Q: What does r²SCAN+U give for BaBi3Fe4O12 in Pm?
A: The theoretical density is 7.15 g cm⁻³, the formation energy ΔEcp relative to the most competing phases is 68 meV/atom and the total DOS at the Fermi energy is 0.15 per eV per atom.

Q: What does r²SCAN give for alpha-cristobalite aluminum phosphate?
A: The cell volume per atom is 15 A^3/atom.
Measurements on AlPO4 (P3121) find a volume of 12.86 Å³/atom (diffraction).

Task: estimate the r²SCAN result for lithium beryllium hydride (Li₃BeH₅) in I4/mcm, No. 140.
Answer: net magnetic moment μ 0.0 μB/atom

Q: What does HSE give for Li₅NI₂ in Immm, No. 71?
A: The calculated bandgap is 3.5 eV.

Q: What does G0W0 with the Bethe-Salpeter equation (from r²SCAN) give for potassium lithium sulfide (KLiS) in P4/nmm, No. 129?
A: The calculated optical band gap (G0W0-BSE) is 4.85 eV, the G0W0-BSE energy of the first direct exciton is 4.88 eV and the calculated electron–hole binding energy counted in the optical gap E_opt is 0.42 eV.

Q: What does GGA-PBE give for neodymium tantalum sulfide (NdTa₃S₆) in R32, No. 155?
A: The cell volume per atom is 21 A^3/atom.

Task: estimate the HSEsol result for cesium palladium gold selenide (CsPd₂AuSe₄) in Cmmm, No. 65.
Answer: calculated bandgap 1.3 eV

Task: estimate the GGA-PBEsol result for rubidium potassium gold selenide (Rb₂KAuSe₂) in R3m, No. 160.
Answer: theoretical density 4.38 g cm⁻³